Simulation summary

- Ti2NbWCo8 (Pmm2, No. 25), +1% (010) biaxial strain: PBEsol lattice constant a 4.689 Å, lattice constant b 4.609 Å, lattice constant c 6.637 Å, density 9.771 g/cm³, mean distance to the nearest neighbour 2.442 Å, shortest distance from W to its first shell of neighbours 2.712 Å
- Ba2TaZrO6 (P4/mmm), at 5 GPa: PBEsol lattice constant a 4.089 Å, lattice constant c 8.205 Å, density 7.782 g/cm³, mean distance to the nearest neighbour 2.201 Å, shortest distance from O to its first shell of neighbours 2.002 Å, longest distance from O to its first shell of neighbours 2.100 Å
- Rb2MnNiF8 (P21/c, No. 14): PBE+U lattice constant a 6.334 Å, lattice constant b 7.760 Å, lattice constant c 7.773 Å, β of the conventional cell 92.60 °
- filled skutterudite GdFe4Sb12: PBE+U lattice constant a 9.172 Å
- chalcostibite-type CuSbSe2, -1.5% (001) biaxial strain: r2SCAN lattice constant a 6.297 Å, lattice constant b 3.933 Å, lattice constant c 15.26 Å, density 6.033 g/cm³, mean distance to the nearest neighbour 2.440 Å, shortest distance from Cu to its first shell of neighbours 2.382 Å
- Ni2Ge (P63/mmc, No. 194), -2% (0001) biaxial strain: PBE lattice constant a 3.947 Å, lattice constant c 5.174 Å, density 9.038 g/cm³, mean distance to the nearest neighbour 2.382 Å, shortest distance from Ni to its first shell of neighbours 2.279 Å, longest distance from Ni to its first shell of neighbours 2.621 Å [measured: unstrained Ni2Ge (B8_1, P63/mmc): a = 3.934, c = 5.056 Å]
- In5Sb4Bi (Cm, No. 8): PBEsol lattice constant a 8.030 Å, lattice constant b 4.652 Å, lattice constant c 19.11 Å, density 5.967 g/cm³, mean distance to the nearest neighbour 2.830 Å, β of the conventional cell 98.02 °
- MgNi4S6 (R-3, No. 148), -1% axial strain in the [0001] direction: r2SCAN lattice constant a 5.891 Å, lattice constant c 16.03 Å, density 4.668 g/cm³, mean distance to the nearest neighbour 2.312 Å, shortest distance from S to its first shell of neighbours 2.291 Å, longest distance from S to its first shell of neighbours 2.475 Å
- LaNdH6 (R-3m, No. 166), -0.75% (0001) biaxial strain: LDA lattice constant a 3.761 Å, lattice constant c 18.62 Å, density 6.316 g/cm³, mean distance to the nearest neighbour 2.278 Å, shortest distance from La to its first shell of neighbours 2.327 Å, longest distance from La to its first shell of neighbours 2.361 Å
- SrPbTiSnO6 (R3m, No. 160), -0.75% axial strain in the [0001] direction: PBE lattice constant a 5.712 Å, lattice constant c 13.96 Å, density 7.037 g/cm³, mean distance to the nearest neighbour 2.130 Å, shortest distance from Sr to its first shell of neighbours 2.787 Å, longest distance from Sr to its first shell of neighbours 2.918 Å
- Hf2Zr2CN3 (Imm2, No. 44), +1% (010) biaxial strain: PBEsol lattice constant a 4.593 Å, lattice constant b 4.534 Å, lattice constant c 9.216 Å, density 10.27 g/cm³, mean distance to the nearest neighbour 2.259 Å, shortest distance from C to its first shell of neighbours 2.237 Å
- CdMnVO4 (Cmcm, No. 63): PBE+U lattice constant a 6.069 Å, lattice constant b 9.387 Å, lattice constant c 6.745 Å
- Ba4HfO6 (R-3c, No. 167), +1% axial strain in the [0001] direction: PBEsol lattice constant a 10.30 Å, lattice constant c 12.97 Å, density 6.890 g/cm³, mean distance to the nearest neighbour 2.348 Å, shortest distance from Hf to its first shell of neighbours 2.117 Å, longest distance from Hf to its first shell of neighbours 2.117 Å
- In4TeSe2S (Fmm2, No. 42), -3% (001) biaxial strain: r2SCAN lattice constant a 6.633 Å, lattice constant b 11.31 Å, lattice constant c 12.00 Å, density 5.733 g/cm³, mean distance to the nearest neighbour 2.765 Å, shortest distance from In to its first shell of neighbours 2.489 Å
- PdNiGe2 (Pmc21, No. 26), -2.25% axial strain in the [010] direction: PBEsol lattice constant a 3.514 Å, lattice constant b 5.874 Å, lattice constant c 5.563 Å, density 8.976 g/cm³, mean distance to the nearest neighbour 2.389 Å, shortest distance from Ge to its first shell of neighbours 2.364 Å
- Li2Ni3TaO8 (R-3m): PBE+U lattice constant a 5.920 Å, lattice constant c 14.67 Å
- ordered Ge0.125Si0.875 (Amm2, No. 38), at a pressure of 1.5 GPa: PBEsol lattice constant a 3.843 Å, lattice constant b 7.683 Å, lattice constant c 10.85 Å, density 2.790 g/cm³, mean distance to the nearest neighbour 2.344 Å, shortest distance from Si to its first shell of neighbours 2.336 Å
- rutile (TiO2), -2.4% axial strain in the [001] direction: PBE lattice constant a 4.685 Å, lattice constant c 2.896 Å, density 4.173 g/cm³, mean distance to the nearest neighbour 1.943 Å, shortest distance from Ti to its first shell of neighbours 1.943 Å, longest distance from Ti to its first shell of neighbours 2.018 Å [measured: unstrained TiO2 (P42/mnm): a = 4.59, c = 2.96 Å (powder, X-ray diffraction); unstrained TiO2 (rutile, P42/mnm): density = 4.23 g/cm³ (from specific gravity)]
- RhPtAl2 (P4/mmm), -2.25% biaxial strain in the (001) plane: PBEsol lattice constant a 3.020 Å, lattice constant c 6.008 Å, density 10.66 g/cm³, mean distance to the nearest neighbour 2.599 Å, shortest distance from Pt to its first shell of neighbours 2.636 Å, longest distance from Pt to its first shell of neighbours 3.020 Å
- Pt6GeSi2 (P-6, No. 174), +1% axial strain in the [0001] direction: r2SCAN lattice constant a 6.511 Å, lattice constant c 3.653 Å, density 16.09 g/cm³, mean distance to the nearest neighbour 2.449 Å, shortest distance from Ge to its first shell of neighbours 2.412 Å, longest distance from Ge to its first shell of neighbours 2.412 Å
- elpasolite Cs2AgInCl6, at a pressure of 1 GPa: PBE lattice constant a 10.53 Å, density 3.993 g/cm³, mean distance to the nearest neighbour 2.802 Å, shortest distance from Cl to its first shell of neighbours 2.552 Å, longest distance from Cl to its first shell of neighbours 2.711 Å, change in volume -3.539 % [measured: Cs2AgInCl6 (cubic double perovskite (elpasolite), Fm-3m) at ambient pressure: a = 10.47 Å (300 K, powder XRD)]
- GaIn2P2As (P3m1, No. 156): LDA lattice constant a 4.067 Å, lattice constant c 9.969 Å, density 5.072 g/cm³, mean distance to the nearest neighbour 2.442 Å
- wurtzite GaAs (P63mc, No. 186), at a pressure of 2 GPa: r2SCAN lattice constant a 3.959 Å, lattice constant c 6.531 Å, density 5.420 g/cm³, mean distance to the nearest neighbour 2.430 Å, mean distance from the As site to its 4 nearest neighbours 2.433 Å [measured: GaAs (F-43m) at ambient pressure: density = 5.34 g/cm³ (single crystal); GaAs (P63mc) at ambient pressure: a = 3.989, c = 6.564 Å (powder)]
- BaSrAsCl (P4/mmm, No. 123): PBEsol lattice constant a 4.462 Å, lattice constant c 6.340 Å, density 4.410 g/cm³, mean distance to the nearest neighbour 3.155 Å
- Pb2ZrTiO6 (Pmm2, No. 25), +2.25% (010) biaxial strain: PBEsol lattice constant a 4.098 Å, lattice constant b 7.811 Å, lattice constant c 4.370 Å, density 7.710 g/cm³, mean distance to the nearest neighbour 2.030 Å, shortest distance from Pb to its first shell of neighbours 2.449 Å
- Pb3GeSSe2Te, sheet, +0.75% uniaxial strain along a shortest lattice vector: PBE lattice constant a 4.367 Å, lattice constant b 8.660 Å, mean distance to the nearest neighbour 2.756 Å, height between the outermost atoms 3.144 Å, shortest distance from Pb to its first shell of neighbours 2.794 Å, longest distance from Pb to its first shell of neighbours 3.226 Å
- AuVO2 (R-3m), +2.25% uniaxial strain along [0001]: PBE+D3(BJ) lattice constant a 2.810 Å, density 8.549 g/cm³, mean distance to the nearest neighbour 2.150 Å, shortest distance from O to its first shell of neighbours 1.930 Å, longest distance from O to its first shell of neighbours 1.930 Å, mean transverse strain -0.080 %
- Na2ScMnF7 (Ima2): PBE+U lattice constant a 10.93 Å, lattice constant b 7.782 Å, lattice constant c 7.615 Å
- MoCl3, 2D slab: PBEsol (remark: not the ground state) lattice constant a 6.068 Å, lattice constant b 9.532 Å, mean distance to the nearest neighbour 2.382 Å, height between the outermost atoms 3.394 Å, shortest distance from Mo to its first shell of neighbours 2.354 Å, longest distance from Mo to its first shell of neighbours 2.561 Å
- δ3-MoN, -4.5% axial strain in the [0001] direction: PBEsol lattice constant a 5.776 Å, lattice constant c 5.374 Å, density 9.406 g/cm³, mean distance to the nearest neighbour 2.114 Å, shortest distance from N to its first shell of neighbours 2.104 Å, longest distance from N to its first shell of neighbours 2.174 Å [measured: unstrained MoN (hexagonal delta, P63mc): a = 5.742, c = 5.619 Å (powder XRD); unstrained MoN (hexagonal): density = 9.18 g/cm³ (theoretical density)]
- Te (Pm-3m): PBEsol lattice constant a 3.148 Å, density 6.793 g/cm³, mean distance to the nearest neighbour 3.148 Å [measured: Te (hexagonal (trigonal symmetry), P3121): density = 6.24 g/cm³ (298 K)]
- TaVSe5 (Pm, No. 6), at a pressure of 3 GPa: PBE+D3(BJ) lattice constant a 6.115 Å, lattice constant b 3.511 Å, lattice constant c 7.489 Å, density 6.583 g/cm³, mean distance to the nearest neighbour 2.398 Å, shortest distance from Ta to its first shell of neighbours 2.445 Å